Calculated properties

tetragonal AgInSe$_{2}$ was studied in r2SCAN meta-GGA, where its cell volume per atom equals 28.1 Å³ per atom. Experiment gives it a volume of 27.27 Å³/atom (diffraction). Within r2SCAN+D3(BJ), hexagonal LiZrTa (P6$_{3}$/mmc) is found to have a cell volume per atom of 17.7 Å³ per atom. Within PET-OMat-S (machine-learned potential), tetragonal Y$_{2}$Pd$_{2}$Pb (P4/mbm) is found to have a cell volume per atom of 22.9 Å³ per atom. Experiment gives it a volume of 21.95 Å³/atom (diffraction). orthorhombic LiAg$_{3}$ (Fmmm) was studied in MACE-MPA-0 (machine-learned potential), where its cell volume per atom equals 17.3 Å³ per atom.